{"compound": "cubic Sr2AuAs", "space_group": "#225", "method": "PET-OMat-S (machine-learned potential)", "isotropic average of the lattice thermal conductivity tensor at 300 K [W/(m·K)]": 1.097, "direction-averaged lattice contribution to the thermal conductivity at 300 K with every element isotopically pure [W/(m·K)]": 1.098}
{"compound": "zinc-blende aluminum nitride", "method": "PET-MAD-S 1.6 (machine-learned potential)", "isotropic average of the lattice thermal conductivity tensor at 300 K [W/(m·K)]": 282.1, "direction-averaged lattice contribution to the thermal conductivity at 300 K with every element isotopically pure [W/(m·K)]": 282.6, "observed": "AlN (P63mc): thermal conductivity = 170 W/(m K) (packaging material)"}
{"compound": "tetragonal ZnCdTe2", "space_group": "#115", "system": "superlattice period 1 + 1", "method": "r²SCAN", "isotropic average of the lattice thermal conductivity tensor at 300 K [W/(m·K)]": 6.551, "κL (⊥ c, 300 K) [W/(m·K)]": 6.877, "lattice thermal conductivity parallel to c (300 K) [W/(m·K)]": 5.901, "direction-averaged lattice contribution to the thermal conductivity at 300 K with every element isotopically pure [W/(m·K)]": 6.720, "observed": "Cd0.5Zn0.5Te (alloy, F-43m): thermal conductivity = 2.473 W/(m K) (295 K, photopyroelectric diffusivity and effusivity)"}
{"compound": "rhombohedral Mg3Cd2O5", "space_group": "#166", "method": "PET-OMat-S (machine-learned potential)", "isotropic average of the lattice thermal conductivity tensor at 300 K [W/(m·K)]": 6.209, "κL (⊥ c, 300 K) [W/(m·K)]": 7.099, "lattice thermal conductivity parallel to c (300 K) [W/(m·K)]": 4.428, "direction-averaged lattice contribution to the thermal conductivity at 300 K with every element isotopically pure [W/(m·K)]": 6.336}
{"compound": "rhombohedral MgZnO2", "space_group": "#160", "system": "at p = 5 GPa", "method": "r²SCAN", "isotropic average of the lattice thermal conductivity tensor at 300 K [W/(m·K)]": 48.10, "κL (⊥ c, 300 K) [W/(m·K)]": 54.01, "lattice thermal conductivity parallel to c (300 K) [W/(m·K)]": 36.29, "direction-averaged lattice contribution to the thermal conductivity at 300 K with every element isotopically pure [W/(m·K)]": 53.14}
{"compound": "GaAl2As2Sb", "space_group": "I-4m2", "system": "at 1.5 GPa", "method": "r²SCAN", "isotropic average of the lattice thermal conductivity tensor at 300 K [W/(m·K)]": 37.31, "κL (⊥ c, 300 K) [W/(m·K)]": 40.36, "direction-averaged lattice contribution to the thermal conductivity at 300 K with every element isotopically pure [W/(m·K)]": 38.00}
{"compound": "hexagonal RbBeSb", "space_group": "#187", "method": "GGA-PBEsol", "remark": "doubtful: two programs disagree under PBEsol", "isotropic average of the lattice thermal conductivity tensor at 300 K [W/(m·K)]": 6.479, "κL (⊥ c, 300 K) [W/(m·K)]": 8.598, "direction-averaged lattice contribution to the thermal conductivity at 300 K with every element isotopically pure [W/(m·K)]": 6.571}
{"compound": "Ga4As3Sb", "space_group": "Amm2", "method": "PET-MAD-S 1.6 (machine-learned potential)", "isotropic average of the lattice thermal conductivity tensor at 300 K [W/(m·K)]": 24.61, "direction-averaged lattice contribution to the thermal conductivity at 300 K with every element isotopically pure [W/(m·K)]": 25.10}
{"compound": "zinc-blende gallium antimonide", "space_group": "#216", "method": "PET-OMAD-S (machine-learned potential)", "isotropic average of the lattice thermal conductivity tensor at 300 K [W/(m·K)]": 28.18, "direction-averaged lattice contribution to the thermal conductivity at 300 K with every element isotopically pure [W/(m·K)]": 28.84, "observed": "thermal conductivity = 0.33 W/(cm K), or 33 W/(m K) (cubic, 300 K)"}
{"compound": "spinel MgIn2O4", "space_group": "Fd-3m", "method": "GGA-PBEsol", "isotropic average of the lattice thermal conductivity tensor at 300 K [W/(m·K)]": 22.55, "direction-averaged lattice contribution to the thermal conductivity at 300 K with every element isotopically pure [W/(m·K)]": 22.64}
{"compound": "orthorhombic Cu2ZnSnSe2S2", "space_group": "#42", "system": "superlattice period 1 + 1", "method": "r²SCAN", "isotropic average of the lattice thermal conductivity tensor at 300 K [W/(m·K)]": 7.532, "direction-averaged lattice contribution to the thermal conductivity at 300 K with every element isotopically pure [W/(m·K)]": 7.634}
{"compound": "CdZn2S3", "space_group": "Cmc21", "method": "PET-MAD-S 1.6 (machine-learned potential)", "isotropic average of the lattice thermal conductivity tensor at 300 K [W/(m·K)]": 9.034, "direction-averaged lattice contribution to the thermal conductivity at 300 K with every element isotopically pure [W/(m·K)]": 9.491}
{"compound": "orthorhombic InGa2As3", "space_group": "#20", "method": "PET-OMat-S (machine-learned potential)", "isotropic average of the lattice thermal conductivity tensor at 300 K [W/(m·K)]": 13.18, "direction-averaged lattice contribution to the thermal conductivity at 300 K with every element isotopically pure [W/(m·K)]": 13.25}
{"compound": "tetragonal Mg2Zn3O5", "space_group": "#119", "system": "at p = 1.5 GPa", "method": "PET-OMAD-S+D3(BJ) (machine-learned potential)", "isotropic average of the lattice thermal conductivity tensor at 300 K [W/(m·K)]": 25.23, "κL (⊥ c, 300 K) [W/(m·K)]": 30.20, "direction-averaged lattice contribution to the thermal conductivity at 300 K with every element isotopically pure [W/(m·K)]": 26.95}
{"compound": "Sc3In3YN7", "space_group": "R3m", "method": "GGA-PBEsol", "remark": "doubtful: two programs disagree under PBEsol", "isotropic average of the lattice thermal conductivity tensor at 300 K [W/(m·K)]": 8.293, "lattice thermal conductivity parallel to c (300 K) [W/(m·K)]": 6.297, "direction-averaged lattice contribution to the thermal conductivity at 300 K with every element isotopically pure [W/(m·K)]": 8.299}
{"compound": "cubic Al3InN4", "space_group": "#215", "method": "GGA-PBEsol", "isotropic average of the lattice thermal conductivity tensor at 300 K [W/(m·K)]": 93.42, "direction-averaged lattice contribution to the thermal conductivity at 300 K with every element isotopically pure [W/(m·K)]": 94.04}
{"compound": "rhombohedral Pb3Ge4", "space_group": "#166", "method": "r²SCAN", "remark": "doubtful; metallic, and in good metals electrons carry most of the heat; the lattice part leaves out scattering by electrons, so may be too high", "isotropic average of the lattice thermal conductivity tensor at 300 K [W/(m·K)]": 6.883, "κL (⊥ c, 300 K) [W/(m·K)]": 7.944, "lattice thermal conductivity parallel to c (300 K) [W/(m·K)]": 4.759, "direction-averaged lattice contribution to the thermal conductivity at 300 K with every element isotopically pure [W/(m·K)]": 7.027}
{"compound": "orthorhombic Zn2CdSe3", "space_group": "#36", "method": "PET-OMat-S (machine-learned potential)", "isotropic average of the lattice thermal conductivity tensor at 300 K [W/(m·K)]": 5.600, "direction-averaged lattice contribution to the thermal conductivity at 300 K with every element isotopically pure [W/(m·K)]": 5.723}
{"compound": "MoN2", "space_group": "P63/mmc", "system": "at 20 GPa", "method": "PET-OMat-S+D3(BJ) (machine-learned potential)", "isotropic average of the lattice thermal conductivity tensor at 300 K [W/(m·K)]": 186.2, "κL (⊥ c, 300 K) [W/(m·K)]": 184.2, "lattice thermal conductivity parallel to c (300 K) [W/(m·K)]": 190.1, "direction-averaged lattice contribution to the thermal conductivity at 300 K with every element isotopically pure [W/(m·K)]": 316.5}
{"compound": "trigonal CaMg2Bi2", "space_group": "#164", "system": "(0001) biaxial strain, ε = +0.75%", "method": "PET-OMAD-S (machine-learned potential)", "isotropic average of the lattice thermal conductivity tensor at 300 K [W/(m·K)]": 3.451, "κL (⊥ c, 300 K) [W/(m·K)]": 3.473, "lattice thermal conductivity parallel to c (300 K) [W/(m·K)]": 3.406, "direction-averaged lattice contribution to the thermal conductivity at 300 K with every element isotopically pure [W/(m·K)]": 3.465, "observed": "unstrained CaMg2Bi2 (P-3m1): thermal conductivity = 2.91 W/(m K) (polycrystal, 295 K, less the electrons' part, measured total less Wiedemann-Franz electronic part); unstrained CaMg2Bi2 (P-3m1): thermal conductivity = 2.9 W/(m K) (polycrystal, 302 K, less the electrons' part)"}
{"compound": "CaAl2Si2-type BaCd2As2", "method": "GGA-PBEsol", "remark": "doubtful: two programs disagree under PBEsol", "isotropic average of the lattice thermal conductivity tensor at 300 K [W/(m·K)]": 3.583, "lattice thermal conductivity parallel to c (300 K) [W/(m·K)]": 2.726, "direction-averaged lattice contribution to the thermal conductivity at 300 K with every element isotopically pure [W/(m·K)]": 3.617, "observed": "thermal conductivity = 2.8 W/(m K) (polycrystal, 300 K, less the electrons' part)"}
{"compound": "tetragonal TiSnO4", "space_group": "#119", "method": "GGA-PBEsol", "remark": "doubtful: two programs disagree under PBEsol", "isotropic average of the lattice thermal conductivity tensor at 300 K [W/(m·K)]": 8.293, "direction-averaged lattice contribution to the thermal conductivity at 300 K with every element isotopically pure [W/(m·K)]": 8.346}
{"compound": "cubic BeHg3Te4", "space_group": "#215", "method": "GGA-PBEsol", "remark": "doubtful", "isotropic average of the lattice thermal conductivity tensor at 300 K [W/(m·K)]": 1.565, "direction-averaged lattice contribution to the thermal conductivity at 300 K with every element isotopically pure [W/(m·K)]": 1.571}
{"compound": "hexagonal BaCaS2", "space_group": "#194", "method": "PET-MAD-S 1.6+D3(BJ) (machine-learned potential)", "isotropic average of the lattice thermal conductivity tensor at 300 K [W/(m·K)]": 4.802, "κL (⊥ c, 300 K) [W/(m·K)]": 4.947, "lattice thermal conductivity parallel to c (300 K) [W/(m·K)]": 4.513, "direction-averaged lattice contribution to the thermal conductivity at 300 K with every element isotopically pure [W/(m·K)]": 4.859}
{"compound": "trigonal MgGeSe2", "space_group": "#164", "method": "PET-OMAD-S (machine-learned potential)", "remark": "doubtful", "isotropic average of the lattice thermal conductivity tensor at 300 K [W/(m·K)]": 1.430, "κL (⊥ c, 300 K) [W/(m·K)]": 1.393, "lattice thermal conductivity parallel to c (300 K) [W/(m·K)]": 1.502, "direction-averaged lattice contribution to the thermal conductivity at 300 K with every element isotopically pure [W/(m·K)]": 1.437}
{"compound": "zinc-blende SiGe", "system": "[110] axis strained uniaxially by +2.25%", "method": "PET-OMat-S (machine-learned potential)", "isotropic average of the lattice thermal conductivity tensor at 300 K [W/(m·K)]": 102.9, "direction-averaged lattice contribution to the thermal conductivity at 300 K with every element isotopically pure [W/(m·K)]": 144.4}
{"compound": "tetragonal Zn2SeS", "space_group": "#115", "system": "superlattice period 3 + 3", "method": "PET-OMat-S (machine-learned potential)", "isotropic average of the lattice thermal conductivity tensor at 300 K [W/(m·K)]": 11.84, "κL (⊥ c, 300 K) [W/(m·K)]": 12.49, "lattice thermal conductivity parallel to c (300 K) [W/(m·K)]": 10.55, "direction-averaged lattice contribution to the thermal conductivity at 300 K with every element isotopically pure [W/(m·K)]": 12.29}
{"compound": "wurtzite ZnO", "space_group": "P63mc", "system": "+4.5% shear strain between [0001] and [11-20]", "method": "r²SCAN", "isotropic average of the lattice thermal conductivity tensor at 300 K [W/(m·K)]": 45.62, "κL (⊥ c, 300 K) [W/(m·K)]": 43.92, "lattice thermal conductivity parallel to c (300 K) [W/(m·K)]": 49.02, "direction-averaged lattice contribution to the thermal conductivity at 300 K with every element isotopically pure [W/(m·K)]": 50.64, "observed": "unstrained ZnO (P63mc): thermal conductivity = 54 W/(m K) (single crystal, along c, 300 K); unstrained ZnO (wurtzite, P63mc): thermal conductivity = 60 W/(m K) (300 K), thermal conductivity = 60 W/(m K) (in the basal plane)"}
{"compound": "trigonal MgZn2S3", "space_group": "#156", "system": "at p = 2 GPa", "method": "PET-OMAD-S (machine-learned potential)", "isotropic average of the lattice thermal conductivity tensor at 300 K [W/(m·K)]": 17.53, "κL (⊥ c, 300 K) [W/(m·K)]": 19.35, "lattice thermal conductivity parallel to c (300 K) [W/(m·K)]": 13.88, "direction-averaged lattice contribution to the thermal conductivity at 300 K with every element isotopically pure [W/(m·K)]": 18.38}
{"compound": "monoclinic strontium disulfide", "space_group": "#15", "method": "PET-MAD-S 1.6 (machine-learned potential)", "isotropic average of the lattice thermal conductivity tensor at 300 K [W/(m·K)]": 3.523, "direction-averaged lattice contribution to the thermal conductivity at 300 K with every element isotopically pure [W/(m·K)]": 3.540}
{"compound": "orthorhombic Mg3ZnO4", "space_group": "#44", "method": "r²SCAN", "remark": "doubtful: two programs disagree under PBEsol", "isotropic average of the lattice thermal conductivity tensor at 300 K [W/(m·K)]": 24.80, "direction-averaged lattice contribution to the thermal conductivity at 300 K with every element isotopically pure [W/(m·K)]": 25.66}
{"compound": "zinc-blende AlAs", "space_group": "F-43m", "method": "PET-OMat-S+D3(BJ) (machine-learned potential)", "isotropic average of the lattice thermal conductivity tensor at 300 K [W/(m·K)]": 74.26, "direction-averaged lattice contribution to the thermal conductivity at 300 K with every element isotopically pure [W/(m·K)]": 74.26, "observed": "thermal conductivity = 0.8 W/(cm K) (300 K)"}